Relaxed structures from a DFT study of Pt on Si's site in ZrSiO4 (I41/amd)

They can include metastable forms and reference structures, such as a clean host or a free molecule. Learned potentials proposed many of the starting structures, and made any amorphous part.

A periodic cell (O168PtSi41Zr42, charge +1, atomic moments summing to 0.9 μB), relaxed in r2SCAN:
252
Lattice="-13.2452 0 5.988 -6.6226 -13.2452 0 3.3113 3.3113 14.9701" pbc="T T T"
O -4.545 -8.325 0.336
Si -3.313 -4.975 0.753
O -7.103 -12.869 0.961
O -7.106 -10.309 0.959
O -9.917 -12.806 1.811
O -3.326 -6.197 1.822
O -3.316 -3.755 1.826
Pt -6.333 -11.587 2.093
Zr -3.307 -1.661 2.245
Si -6.623 -4.947 2.253
O -5.431 -8.392 2.646
O -7.853 -8.25 2.673
O -1.224 -1.681 2.676
O -5.401 -1.645 2.679
O -12.003 -11.589 3.33
O -7.843 -4.957 3.323
O -5.404 -4.956 3.322
O -7.728 -11.589 3.442
Zr -9.891 -11.588 3.724
Si -6.634 -8.297 3.746
Zr -3.315 -4.961 3.747
Zr -9.934 -4.965 3.752
Si -6.621 -1.649 3.751
O -9.925 -9.499 4.161
O -9.946 -7.057 4.169
O -3.339 -7.061 4.169
O -9.937 -2.854 4.179
O -3.316 -2.872 4.168
O -3.298 -0.431 4.162
O -13.268 -9.519 4.819
O -6.619 -9.493 4.847
O -13.251 -7.081 4.821
O -6.598 -7.059 4.8
O -6.622 -2.868 4.823
O -6.638 -0.425 4.822
O 0.011 -0.438 4.846
Si -9.937 -8.28 5.237
Zr -13.246 -4.997 5.238
Zr -6.622 -4.967 5.239
Si -9.943 -1.628 5.246
Si -3.308 -1.65 5.239
Zr -13.239 -11.595 5.258
Zr -6.601 -11.588 5.322
O -15.586 -11.59 5.629
O -11.163 -11.589 5.665
O -8.716 -11.587 5.662
O -11.156 -4.963 5.668
O -8.716 -4.961 5.665
O -4.532 -4.965 5.667
O -2.093 -4.967 5.664
O -15.35 -8.305 6.314
O -11.16 -8.293 6.308
O -8.715 -8.269 6.308
O -4.526 -8.272 6.339
O -2.087 -1.658 6.311
O -11.161 -1.612 6.326
O -8.721 -1.631 6.317
O -4.532 -1.64 6.308
O -18.187 -11.586 6.359
Si -9.935 -11.587 6.734
Zr -13.253 -8.284 6.74
Zr -6.619 -8.271 6.74
Si -9.935 -4.961 6.739
Si -3.312 -4.963 6.738
Zr -13.259 -1.72 6.712
Zr -6.623 -1.664 6.741
Si -16.624 -11.589 6.87
O -13.27 -10.384 7.156
O -6.614 -10.364 7.194
O -13.248 -6.2 7.162
O -6.626 -6.185 7.156
O -13.24 -3.767 7.168
O -6.625 -3.747 7.162
O -6.645 0.443 7.155
O 0.011 0.434 7.194
O -9.918 -10.366 7.803
O -9.936 -6.183 7.808
O -3.31 -6.179 7.816
O -9.945 -3.738 7.809
O -3.313 -3.741 7.807
O -3.296 0.438 7.804
O -16.457 -10.367 7.915
O -9.839 0.433 7.914
Si -13.203 -11.594 8.239
Zr -9.931 -8.277 8.227
Zr -3.302 -8.27 8.249
Si -13.249 -4.987 8.241
Si -6.626 -4.968 8.233
Zr -3.305 -1.649 8.232
Zr -16.552 -8.281 8.257
Zr -9.922 -1.653 8.257
Si 0.023 1.657 8.26
O -12.048 -1.544 8.636
O -14.464 -8.276 8.664
O -12.027 -8.291 8.654
O -7.837 -8.274 8.651
O -5.388 -8.274 8.675
O -7.835 -1.659 8.666
O -1.214 -1.661 8.661
O -5.399 -1.644 8.654
O -11.974 -11.59 9.291
O -14.47 -4.978 9.307
O -12.028 -4.976 9.307
O -7.847 -4.962 9.303
O -5.406 -4.973 9.303
O -1.199 1.652 9.322
O 1.246 1.661 9.321
O -14.379 -11.593 9.354
O -18.487 -11.583 9.55
Si -13.24 -8.281 9.733
Si -6.622 -8.278 9.727
Zr -9.937 -4.97 9.732
Zr -3.313 -4.953 9.723
Si -6.612 -1.651 9.736
Si 0.004 -1.657 9.735
Si -13.25 -1.635 9.737
Zr -3.278 1.658 9.727
Zr -16.391 -11.589 9.841
O -9.927 -9.498 10.148
O -9.939 -7.057 10.147
O -3.312 -2.866 10.15
O -16.532 -9.495 10.202
O -3.255 -7.05 10.17
O -9.956 -2.87 10.158
O -9.905 -0.438 10.203
O -3.3 -0.428 10.155
O -13.237 -9.499 10.809
O -6.629 -9.498 10.801
O -13.244 -7.059 10.801
O -6.636 -7.058 10.799
O -13.217 -2.873 10.789
O -6.615 -2.872 10.803
O -6.606 -0.433 10.812
O 0.008 -0.441 10.809
Si -9.946 -8.277 11.215
Si -3.26 -8.272 11.234
Zr -13.245 -4.965 11.227
Zr -6.628 -4.96 11.223
Si -3.305 -1.648 11.225
Zr 0.015 1.647 11.235
Si -16.558 -8.264 11.251
Si -9.928 -1.668 11.254
Zr -6.553 1.656 11.251
O -8.72 -4.963 11.648
O -4.535 -4.943 11.638
O -2.091 -4.933 11.634
O -17.727 -11.59 11.737
O -15.273 -11.588 11.714
O -11.156 -4.967 11.652
O 2.104 1.632 11.653
O -4.498 1.662 11.654
O -2.07 1.663 11.657
O -15.333 -8.255 12.315
O -11.159 -8.278 12.29
O -8.73 -8.276 12.293
O -4.529 -8.273 12.252
O -11.144 -1.662 12.326
O -8.703 -1.675 12.317
O -2.086 -1.653 12.299
O -4.522 -1.648 12.302
Zr -13.242 -8.274 12.717
Zr -6.671 -8.278 12.692
Si -9.936 -4.967 12.724
Si -3.312 -4.937 12.703
Zr -13.238 -1.66 12.731
Zr -6.614 -1.656 12.731
Zr 0.001 -1.666 12.733
Si -3.283 1.665 12.73
Si -9.882 1.656 12.783
O -6.62 -10.378 13.144
O -13.241 -6.186 13.147
O -6.635 -6.182 13.139
O -13.244 -3.747 13.143
O -6.636 -3.743 13.14
O -0.005 0.424 13.147
O -13.21 -10.367 13.161
O -6.586 0.436 13.161
O -16.508 -10.364 13.841
O -9.923 -10.363 13.802
O -9.938 -6.189 13.795
O -3.304 -6.168 13.751
O -9.931 -3.753 13.803
O -3.305 -3.728 13.792
O -9.883 0.43 13.839
O -3.294 0.445 13.8
Zr -3.46 -8.276 14.129
Zr -9.942 -8.275 14.218
Si -13.243 -4.965 14.217
Si -6.639 -4.961 14.212
Zr -9.925 -1.667 14.24
Zr -3.306 -1.63 14.217
Si -0.005 1.645 14.216
Si -6.596 1.657 14.231
O -5.502 -8.279 14.544
O -14.454 -8.277 14.64
O -12.013 -8.273 14.631
O -1.219 -1.66 14.647
O -7.883 -8.277 14.652
O -12.019 -1.662 14.656
O -7.832 -1.657 14.656
O -5.392 -1.659 14.655
O -14.461 -4.963 15.29
O -12.026 -4.962 15.294
O -7.849 -4.973 15.296
O -5.417 -4.919 15.279
O 1.216 1.606 15.283
O -7.814 1.654 15.304
O -5.382 1.653 15.307
O -1.216 1.662 15.297
Si -13.23 -8.278 15.692
Si -6.65 -8.278 15.705
Zr -9.938 -4.973 15.719
Zr -3.334 -4.901 15.688
Si -6.613 -1.658 15.726
Zr -9.91 1.645 15.739
Zr -3.301 1.666 15.728
O -3.31 -0.422 16.148
O -16.496 -9.499 16.17
O -9.934 -9.497 16.154
O -9.936 -7.057 16.152
O -9.932 -2.889 16.153
O -3.302 -2.857 16.15
O -9.928 -0.45 16.158
O -13.217 -9.493 16.773
O -13.223 -7.062 16.772
O -6.606 -7.063 16.781
O -13.243 -2.876 16.799
O -6.623 -2.873 16.801
O -6.612 -0.438 16.802
Si -9.899 -8.277 17.218
Zr -13.253 -4.954 17.209
Zr -6.627 -4.961 17.214
Si -9.932 -1.671 17.225
Zr -6.613 1.641 17.217
O -11.168 -4.987 17.649
O -8.721 -4.982 17.646
O -8.7 1.621 17.634
O -4.534 1.67 17.656
O -11.125 -8.279 18.3
O -11.152 -1.675 18.298
O -8.713 -1.67 18.298
O -15.313 -8.273 18.358
Zr -13.181 -8.278 18.616
Si -9.943 -4.986 18.714
Si -9.919 1.626 18.703
O -13.305 -6.223 19.142
O -13.254 -3.772 19.146
O -6.675 2.909 19.143
O -9.913 2.86 19.745
O -9.92 0.414 19.787
Si -13.262 -4.997 20.214
O -12.024 -1.667 20.641

A periodic cell (O64PtSi15Zr16, charge +2), relaxed in HSE06:
96
Lattice="6.6226 -6.6226 5.988 6.6226 6.6226 5.988 -6.6226 -6.6226 5.988" pbc="T T T"
O 1.172 -1.59 2.645
O -1.247 -1.752 2.679
Si -0.03 -1.672 3.748
Zr 3.478 1.644 3.801
O 3.279 -2.887 4.153
O 3.315 -0.452 4.184
O -0.01 -2.901 4.815
O -0.01 -0.46 4.833
Si 3.295 -1.677 5.243
Zr -0.028 -4.981 5.263
O -2.421 -4.981 5.611
O 4.458 -4.978 5.607
O 2.041 -4.98 5.67
O 2.131 1.643 5.65
O 4.589 1.642 5.678
O 2.086 -1.689 6.324
O 4.523 -1.66 6.308
Si 3.266 -4.979 6.733
Zr -0.015 -1.677 6.729
Zr 6.606 -1.545 6.716
Si 3.34 1.643 6.715
Zr 6.604 4.83 6.717
Si -3.434 -4.975 6.86
O 6.174 -6.328 7.108
O -0.047 -6.185 7.137
O -0.048 -3.778 7.136
O 6.138 -3.621 7.147
O 6.654 0.449 7.156
O 6.65 2.836 7.157
O 3.325 -6.189 7.81
O 3.32 -3.77 7.811
O 3.328 0.43 7.793
O 3.33 2.856 7.793
O -3.276 -6.197 7.901
O -3.259 -3.76 7.903
Pt 6.854 -4.976 8.041
Zr -3.318 -8.294 8.244
Zr 3.293 -8.281 8.233
Si 0.035 -4.981 8.218
Zr 3.294 -1.679 8.232
Si 6.631 1.642 8.248
O 1.199 -8.274 8.643
O 7.795 -1.751 8.635
O -1.23 -1.666 8.648
O 1.2 -1.694 8.641
O -1.23 -8.299 8.651
O 5.375 -1.573 8.669
O -1.139 -4.983 9.337
O 1.262 -4.98 9.277
O 5.41 1.641 9.315
O 7.82 1.643 9.332
O 5.505 -4.988 9.408
O 7.93 -4.971 9.46
Zr 3.363 1.643 9.614
Si -0.011 -8.295 9.719
Zr 3.343 -4.98 9.714
Si -0.011 -1.673 9.715
Si 6.592 -1.664 9.737
Zr 9.872 1.644 9.701
O 3.311 -7.089 10.147
O 3.316 -2.87 10.147
O 9.903 -0.449 10.142
O 3.224 -9.54 10.151
O 9.937 -2.884 10.173
O 3.219 -0.419 10.152
O -0.017 -9.515 10.796
O 0.005 -7.07 10.797
O 0.001 -2.895 10.797
O 6.605 -2.878 10.821
O -0.016 -0.45 10.786
O 6.616 -0.436 10.805
Zr -0.167 -11.609 11.081
Si 3.287 -8.313 11.222
Zr 0.065 -4.982 11.201
Si 9.917 -1.66 11.232
Si 3.286 -1.645 11.223
Zr 6.62 -4.981 11.305
O 2.115 -4.979 11.621
O 4.54 -4.981 11.659
O 2.07 -8.32 12.309
O 4.505 -8.31 12.3
O 11.144 -1.677 12.296
O 2.068 -1.642 12.307
O 4.502 -1.644 12.302
O 8.707 -1.647 12.313
O 1.587 -11.583 12.384
Si 3.312 -4.98 12.718
Zr 6.607 -1.662 12.718
O 6.667 -6.2 13.166
O 6.665 -3.762 13.166
O 3.278 -6.194 13.795
O 3.279 -3.765 13.794
Zr 3.305 -8.287 14.233
Si 6.659 -4.981 14.224
O 5.39 -4.981 15.245
O 7.834 -4.98 15.372

A periodic cell (O64PtSi15Zr16, charge +1, net moment 1 μB), relaxed in HSE06 with forces of up to 0.23 eV/Å left:
96
Lattice="6.6226 -6.6226 5.988 6.6226 6.6226 5.988 -6.6226 -6.6226 5.988" pbc="T T T"
O -1.203 -1.595 2.654
O 1.203 -1.592 2.654
Si 0 -1.634 3.75
Zr 3.39 1.653 3.775
O 3.305 -2.86 4.157
O 3.324 -0.43 4.172
O 0.001 -2.875 4.799
O 0 -0.451 4.866
Zr 0 -4.968 5.239
Si 3.316 -1.652 5.241
O -4.523 -4.967 5.624
O 4.521 -4.967 5.619
O -2.095 -4.967 5.68
O 2.095 -4.967 5.68
O 2.121 1.656 5.725
O 4.556 1.656 5.673
O 2.107 -1.665 6.324
O 4.54 -1.645 6.308
Si -3.333 -4.969 6.732
Si 3.334 -4.968 6.731
Zr 0 -1.679 6.726
Zr 6.623 -1.572 6.701
Zr 6.623 4.897 6.71
Si 3.348 1.655 6.768
O 6.616 -6.185 6.883
O 6.616 -3.73 6.876
O 0.001 -6.179 7.14
O 0.001 -3.756 7.14
O 6.623 0.453 7.171
O 6.623 2.868 7.173
O -3.366 -6.172 7.827
O 3.368 -6.172 7.826
O -3.376 -3.767 7.829
O 3.377 -3.767 7.828
O 3.357 0.434 7.834
O 3.357 2.875 7.835
Zr -3.315 -8.276 8.232
Zr 3.316 -8.276 8.236
Si 0.001 -4.968 8.212
Pt 6.628 -4.946 8.234
Zr 3.315 -1.66 8.234
Si 6.623 1.66 8.257
O -1.22 -8.232 8.632
O 1.22 -8.232 8.632
O -1.22 -1.7 8.636
O 1.22 -1.7 8.636
O 5.42 -1.714 8.639
O 7.825 -1.716 8.639
O -1.206 -4.966 9.296
O 1.209 -4.966 9.296
O 5.411 1.655 9.327
O 7.835 1.655 9.327
O 5.398 -4.999 9.587
O 7.853 -4.999 9.589
Si 0.001 -8.24 9.698
Si 0 -1.689 9.702
Si 6.623 -1.678 9.735
Zr 3.334 1.655 9.744
Zr 9.912 1.656 9.741
Zr 3.237 -4.969 9.763
O 3.317 -9.485 10.146
O 3.317 -0.452 10.146
O 9.928 -0.452 10.146
O 3.3 -7.051 10.16
O 3.303 -2.884 10.158
O 9.943 -2.885 10.158
O 0.001 -9.468 10.74
O 0 -0.463 10.748
O 0 -7.032 10.793
O 0 -2.896 10.797
O 6.623 -2.874 10.837
O 6.624 -0.443 10.789
Zr 0 -11.588 11.068
Si 3.307 -8.275 11.228
Zr 0.002 -4.963 11.228
Si 3.307 -1.662 11.228
Si 9.939 -1.662 11.228
Zr 6.623 -4.973 11.389
O 2.069 -4.967 11.661
O 4.503 -4.966 11.711
O 2.083 -8.269 12.296
O 4.516 -8.287 12.311
O 2.084 -1.666 12.297
O 4.518 -1.653 12.308
O 8.729 -1.653 12.309
O 11.161 -1.667 12.297
Zr 6.622 -1.635 12.711
Si 3.277 -4.967 12.756
O 6.623 -6.198 13.18
O 6.624 -3.736 13.177
O 3.267 -6.188 13.821
O 3.267 -3.747 13.822
Zr 3.308 -8.282 14.221
Si 6.623 -4.966 14.222
O 5.393 -4.967 15.265
O 7.854 -4.967 15.266

A periodic cell (O64PtSi15Zr16), relaxed in HSE06 with forces of up to 0.23 eV/Å left:
96
Lattice="6.6226 -6.6226 5.988 6.6226 6.6226 5.988 -6.6226 -6.6226 5.988" pbc="T T T"
O -1.205 -1.587 2.656
O 1.204 -1.585 2.656
Si 0 -1.63 3.748
Zr 3.337 1.651 3.791
O 3.301 -2.859 4.156
O 3.325 -0.433 4.176
O 0 -2.882 4.79
O 0 -0.478 4.892
Zr -0.001 -4.97 5.24
Si 3.315 -1.655 5.241
O -4.505 -4.966 5.606
O 4.5 -4.966 5.599
O -2.092 -4.968 5.69
O 2.09 -4.968 5.689
O 4.557 1.656 5.674
O 2.13 1.66 5.768
O 2.11 -1.67 6.325
O 4.538 -1.647 6.304
Si -3.34 -4.97 6.736
Si 3.34 -4.969 6.734
Zr 0 -1.683 6.725
Zr 6.622 -1.615 6.681
Zr 6.622 4.962 6.701
O 6.608 -6.155 6.833
O 6.608 -3.735 6.802
Si 3.366 1.656 6.784
O 0.001 -6.178 7.139
O 0.001 -3.76 7.14
O 6.623 0.449 7.17
O 6.623 2.883 7.175
O -3.373 -6.174 7.827
O 3.375 -6.174 7.825
O -3.386 -3.766 7.831
O 3.386 -3.766 7.829
O 3.377 0.431 7.844
O 3.379 2.879 7.846
Zr -3.32 -8.27 8.232
Zr 3.321 -8.27 8.234
Si 0.002 -4.969 8.221
Pt 6.636 -4.907 8.235
Zr 3.321 -1.666 8.235
Si 6.623 1.665 8.247
O -1.224 -8.209 8.619
O 1.225 -8.208 8.618
O -1.224 -1.718 8.629
O 1.224 -1.718 8.628
O 5.418 -1.72 8.636
O 7.826 -1.723 8.636
O -1.215 -4.965 9.296
O 1.22 -4.965 9.295
O 5.413 1.656 9.328
O 7.832 1.656 9.328
O 5.419 -5.036 9.647
Si 0.001 -8.22 9.679
O 7.837 -5.037 9.654
Si 0 -1.703 9.69
Si 6.623 -1.685 9.729
Zr 3.334 1.654 9.749
Zr 9.91 1.655 9.745
Zr 3.294 -4.972 9.776
O 3.32 -9.483 10.145
O 3.32 -0.455 10.146
O 9.925 -0.455 10.145
O 3.299 -7.055 10.163
O 3.307 -2.884 10.161
O 9.939 -2.884 10.161
O 0.002 -9.457 10.691
O 0.001 -0.469 10.712
O 0 -7.028 10.79
O 0 -2.893 10.798
O 6.624 -2.859 10.85
O 6.623 -0.441 10.778
Zr -0.002 -11.587 11.074
Si 3.307 -8.277 11.228
Zr 0.003 -4.957 11.228
Si 3.307 -1.662 11.228
Si 9.938 -1.662 11.227
Zr 6.623 -4.981 11.382
O 2.069 -4.966 11.661
O 4.496 -4.963 11.752
O 2.084 -8.271 12.292
O 4.512 -8.293 12.313
O 2.085 -1.663 12.295
O 4.516 -1.651 12.308
O 8.731 -1.651 12.308
O 11.159 -1.665 12.294
Zr 6.623 -1.636 12.704
Si 3.26 -4.967 12.77
O 6.623 -6.207 13.191
O 6.623 -3.727 13.187
O 3.247 -6.192 13.83
O 3.246 -3.743 13.832
Zr 3.302 -8.289 14.222
Si 6.624 -4.965 14.222
O 5.383 -4.968 15.254
O 7.863 -4.968 15.255

A periodic cell (O64PtSi15Zr16, charge -1, net moment 1 μB), relaxed in HSE06:
96
Lattice="6.6226 -6.6226 5.988 6.6226 6.6226 5.988 -6.6226 -6.6226 5.988" pbc="T T T"
O -1.181 -1.571 2.622
O 1.236 -1.622 2.693
Si -0.002 -1.63 3.742
Zr 3.283 1.626 3.797
O 3.329 -2.889 4.186
O 3.367 -0.46 4.156
O -0.01 -2.882 4.787
O -0.123 -0.484 4.886
Zr 0.001 -4.968 5.241
Si 3.309 -1.659 5.239
O 4.484 -5.091 5.594
O -4.482 -4.844 5.593
O -2.085 -4.958 5.692
O 2.085 -4.977 5.692
O 4.549 1.645 5.676
O 2.128 1.694 5.775
O 2.079 -1.638 6.293
O 4.507 -1.601 6.324
Si -3.337 -4.965 6.737
Si 3.337 -4.97 6.737
Zr -0.023 -1.676 6.719
Zr 6.593 -1.685 6.683
Zr 6.652 4.996 6.682
O 6.981 -6.203 6.806
O 6.267 -3.732 6.808
Si 3.364 1.67 6.787
O 0.003 -6.177 7.144
O -0.002 -3.758 7.144
O 6.616 0.433 7.168
O 6.63 2.877 7.168
O -3.345 -6.203 7.786
O 3.345 -3.731 7.786
O 3.391 2.897 7.843
O 3.397 -6.149 7.858
O -3.396 -3.786 7.858
O 3.352 0.449 7.853
Zr -3.307 -8.282 8.235
Zr 3.342 -8.248 8.233
Si 0 -4.967 8.232
Pt 6.623 -4.968 8.234
Zr 3.308 -1.653 8.233
Si 6.623 1.655 8.235
O -1.206 -8.238 8.614
O 1.243 -8.199 8.625
O -1.242 -1.736 8.624
O 1.207 -1.697 8.614
O 7.804 -1.741 8.609
O 5.387 -1.69 8.681
O -1.221 -4.974 9.299
O 1.222 -4.96 9.3
O 5.414 1.658 9.324
O 7.832 1.653 9.324
Si 0.015 -8.226 9.681
O 7.859 -5.324 9.66
O 5.387 -4.61 9.661
Si -0.014 -1.709 9.681
Si 6.625 -1.682 9.73
Zr 3.331 1.68 9.748
Zr 3.341 -4.938 9.784
Zr 9.915 1.631 9.75
O 3.35 -9.455 10.123
O 3.256 -2.852 10.143
O 9.897 -0.479 10.123
O 3.327 -7.038 10.175
O 9.919 -2.897 10.175
O 3.294 -0.423 10.175
O 0.039 -9.463 10.693
O -0.039 -0.472 10.692
O -0.009 -7.041 10.792
O 0.01 -2.894 10.792
O 6.632 -0.43 10.775
O 6.746 -2.828 10.874
Zr 0 -11.59 11.132
Si 3.302 -8.269 11.228
Zr 0 -4.968 11.228
Si 3.314 -1.653 11.228
Si 9.944 -1.665 11.228
Zr 6.623 -4.967 11.323
O 2.074 -4.958 11.664
O 4.496 -5.007 11.763
O 2.071 -8.294 12.281
O 4.488 -8.316 12.332
O 2.116 -1.712 12.313
O 4.544 -1.674 12.281
O 8.758 -1.618 12.332
O 11.175 -1.641 12.281
Zr 6.648 -1.636 12.707
Si 3.259 -4.982 12.775
O 6.618 -6.204 13.18
O 6.628 -3.731 13.18
O 3.232 -6.21 13.832
O 3.271 -3.761 13.842
Zr 3.281 -8.31 14.223
Si 6.623 -4.967 14.222
O 5.386 -4.972 15.263
O 7.859 -4.963 15.264

A periodic cell (O64PtSi15Zr16, charge -2), relaxed in HSE06:
96
Lattice="6.6226 -6.6226 5.988 6.6226 6.6226 5.988 -6.6226 -6.6226 5.988" pbc="T T T"
O 0.484 0.388 0.812
O -1.175 -1.582 2.614
O 1.252 -1.641 2.713
Si -0.003 -1.631 3.74
O 1.268 1.172 3.679
Zr 3.242 1.607 3.8
O 3.4 -0.48 4.143
O 3.34 -2.905 4.203
O -0.012 -2.885 4.787
O -0.172 -0.497 4.888
Zr 0.001 -4.967 5.241
Si 3.307 -1.661 5.24
O 4.472 -5.139 5.592
O -4.47 -4.795 5.592
O -2.082 -4.956 5.692
O 2.083 -4.98 5.692
O 4.545 1.64 5.679
O 2.124 1.718 5.78
O 2.063 -1.626 6.276
O 4.488 -1.569 6.337
Si -3.336 -4.964 6.739
Si 3.336 -4.97 6.74
Zr -0.035 -1.668 6.719
Zr 6.574 -1.727 6.679
Zr 6.671 5.037 6.679
O 6.142 -3.7 6.801
Si 3.361 1.678 6.787
O 0.003 -6.178 7.147
O -0.003 -3.757 7.147
O 6.614 0.432 7.165
O 6.633 2.878 7.165
O -3.327 -6.219 7.766
O 3.327 -3.716 7.766
O 3.393 2.905 7.845
O 3.386 -6.143 7.865
O -3.385 -3.792 7.865
O 3.337 0.458 7.858
Zr -3.299 -8.29 8.235
Zr 3.352 -8.237 8.234
Si 0 -4.967 8.238
Pt 6.624 -4.968 8.234
Zr 3.3 -1.645 8.233
Si 6.623 1.655 8.229
O -1.197 -8.254 8.61
O 1.251 -8.197 8.624
O -1.25 -1.738 8.623
O 1.197 -1.681 8.61
O 7.798 -1.73 8.603
O 5.372 -1.671 8.701
O -1.223 -4.977 9.302
O 1.223 -4.958 9.302
O 5.413 1.658 9.322
O 7.833 1.652 9.321
Si 0.023 -8.229 9.681
O 5.356 -4.486 9.667
Si -0.022 -1.706 9.681
Si 6.626 -1.681 9.728
Zr 9.923 1.62 9.75
Zr 3.323 1.691 9.749
Zr 3.382 -4.919 9.787
O 3.359 -9.446 10.118
O 3.225 -2.832 10.131
O 9.888 -0.489 10.118
O 3.333 -7.034 10.177
O 9.913 -2.9 10.176
O 3.282 -0.408 10.191
O 0.063 -9.467 10.687
O -0.063 -0.468 10.687
O -0.015 -7.045 10.789
O 0.015 -2.89 10.789
O 6.635 -0.428 10.775
O 6.794 -2.816 10.876
Zr 0 -11.59 11.197
Si 3.299 -8.266 11.228
Zr 0 -4.968 11.227
Si 3.317 -1.651 11.228
Si 9.947 -1.669 11.228
Zr 6.623 -4.968 11.258
O 2.078 -4.953 11.667
O 4.5 -5.03 11.769
O 2.067 -8.3 12.28
O 4.479 -8.325 12.338
O 2.136 -1.744 12.325
O 4.559 -1.685 12.265
O 8.767 -1.609 12.337
O 11.178 -1.635 12.28
Zr 6.659 -1.645 12.709
Si 3.262 -4.99 12.775
O 6.618 -6.202 13.173
O 6.628 -3.733 13.173
O 3.229 -6.217 13.833
O 3.286 -3.771 13.846
Zr 3.271 -8.32 14.222
Si 6.623 -4.967 14.222
O 5.388 -4.973 15.27
O 7.857 -4.962 15.271

A periodic cell (O64PtSi15Zr16, charge -3, net moment 1 μB), relaxed in HSE06 with forces of up to 0.13 eV/Å left:
96
Lattice="6.6226 -6.6226 5.988 6.6226 6.6226 5.988 -6.6226 -6.6226 5.988" pbc="T T T"
O 1.241 -1.656 2.688
O -1.218 -1.646 2.676
Si 0.006 -1.659 3.732
Zr 3.32 1.633 3.831
O 3.319 -0.469 4.144
O 3.349 -2.897 4.21
O -0.008 -2.894 4.798
O -0.008 -0.485 4.851
Zr -0.023 -4.991 5.239
Si 3.308 -1.65 5.245
O 4.407 -5.17 5.566
O -4.527 -4.953 5.657
O -2.112 -4.975 5.681
O 2.043 -4.975 5.685
O 4.548 1.647 5.696
O 2.117 1.619 5.802
O 2.079 -1.669 6.299
O 4.487 -1.484 6.323
Si 3.297 -4.993 6.732
O 5.864 -3.582 6.725
Zr -0.002 -1.672 6.721
Zr 6.605 -1.743 6.707
Zr 6.628 5.069 6.68
Si -3.338 -4.977 6.759
Si 3.356 1.646 6.801
O 6.592 -6.287 6.923
O -0.011 -3.767 7.149
O 6.593 0.435 7.146
O -0.014 -6.189 7.155
O 6.626 2.861 7.169
O -3.307 -6.207 7.808
O 3.324 -6.193 7.821
O -3.294 -3.757 7.827
O 3.31 -3.747 7.771
O 3.36 2.881 7.849
O 3.346 0.439 7.881
Zr -3.31 -8.278 8.245
Zr 3.341 -8.268 8.231
Si 0.02 -4.976 8.242
Pt 6.995 -4.204 8.172
Zr 3.329 -1.664 8.227
Si 6.606 1.641 8.225
O 1.248 -8.215 8.601
O -1.221 -1.728 8.615
O 1.227 -1.713 8.614
O -1.199 -8.281 8.653
O 5.383 -1.613 8.688
O 7.872 -1.498 8.68
O -1.196 -4.98 9.312
O 1.24 -4.972 9.297
O 5.4 1.641 9.326
O 7.821 1.629 9.316
O 5.374 -4.958 9.491
O 7.993 -5.052 9.602
Si 0.051 -8.259 9.697
Si 0.003 -1.717 9.68
Si 6.636 -1.687 9.715
Zr 9.916 1.625 9.737
Zr 3.438 -4.971 9.754
Zr 3.282 1.652 9.758
O 3.323 -2.868 10.147
O 9.935 -0.475 10.124
O 3.315 -9.496 10.155
O 3.309 -7.074 10.168
O 9.933 -2.884 10.163
O 3.297 -0.444 10.176
O 0.179 -9.492 10.698
O -0.015 -0.468 10.667
O 0.018 -7.053 10.778
O 0.012 -2.908 10.772
O 6.603 -0.456 10.813
O 6.659 -2.845 10.858
Si 3.307 -8.289 11.233
Zr 0.028 -4.977 11.24
Zr 6.63 -4.99 11.198
Si 3.321 -1.667 11.232
Si 9.939 -1.665 11.222
Zr -0.074 -11.628 11.304
O 2.095 -4.972 11.675
O 4.53 -4.959 11.746
O 2.11 -8.299 12.323
O 4.527 -8.29 12.298
O 2.116 -1.681 12.307
O 4.533 -1.674 12.31
O 11.143 -1.681 12.296
O 8.728 -1.641 12.294
Zr 6.635 -1.666 12.719
Si 3.291 -4.965 12.76
O 6.6 -6.215 13.174
O 6.636 -3.745 13.173
O 3.301 -6.192 13.82
O 3.274 -3.749 13.835
Zr 3.301 -8.294 14.221
Si 6.623 -4.978 14.231
O 5.385 -4.953 15.283
O 7.862 -4.998 15.27
